Simulation summary

We ran DFT-PBEsol on RbKPdBr4 (No. 47) ([001]–[100] shear strain: +2.25%) (remark: without LO-TO splitting) and found that its highest Γ-point phonon frequency is 257 cm^-1.
We ran r2SCAN+D3(BJ) on Li2SiS3 (No. 36) (under 6 GPa pressure) (remark: without LO-TO splitting) and found that its highest Γ-point phonon frequency is 633 cm^-1.
When ordered Ni4Sn0.5Ge0.5 (No. 12) is calculated with MACE-MPA-0 (machine-learned potential) (remark: without LO-TO splitting), the highest Γ-point phonon frequency is 287 cm^-1.
We ran HSE06+D3 on SO2 (No. 4) (under 3 GPa pressure) (remark: without LO-TO splitting) and found that its highest Γ-point phonon frequency is 1340 cm^-1. In experiments on SO2 (Aea2) at ambient pressure, the highest zone-centre phonon is 1322 cm⁻¹ (infrared absorption).
We ran DFT-PBEsol on NaLaIn2I6 (No. 146) (remark: without LO-TO splitting) and found that its highest Γ-point phonon frequency is 133 cm^-1.
We ran DFT-r2SCAN on HgCdSTe (No. 156) (remark: without LO-TO splitting) and found that its highest Γ-point phonon frequency is 236 cm^-1.
We ran rev-vdW-DF2 on Sn3Ge8Pb (No. 156) (biaxially strained by -2.25% in the (11-20) plane) (remark: without LO-TO splitting) and found that its highest Γ-point phonon frequency is 247 cm^-1.
When M-YTaO4 (C2/c) (+3% uniaxial strain along [100]) is calculated with DFT-HSE06 (remark: without LO-TO splitting), the highest Γ-point phonon frequency is 821 cm^-1. Measurements on unstrained YTaO4 (C2/c) find a highest zone-centre phonon of 825 cm⁻¹ (powder, Raman at room temperature).
We ran DFT-r2SCAN on BaMnGe (No. 129) (biaxially strained by -1% in the (100) plane) (remark: doubtful: this method may have relaxed the cell to another structure than the given one; without LO-TO splitting) and found that its highest Γ-point phonon frequency is 211 cm^-1.
When RbLiZrF6 (P312) is calculated with DFT-PBEsol (remark: without LO-TO splitting), the highest Γ-point phonon frequency is 568 cm^-1.
We ran DFT-r2SCAN on Pb3ZnSeTe3 (No. 6) (remark: without LO-TO splitting) and found that its highest Γ-point phonon frequency is 209 cm^-1.
We ran DFT-PBEsol on Au3GaAlSb5 (No. 160) (remark: without LO-TO splitting) and found that its highest Γ-point phonon frequency is 315 cm^-1.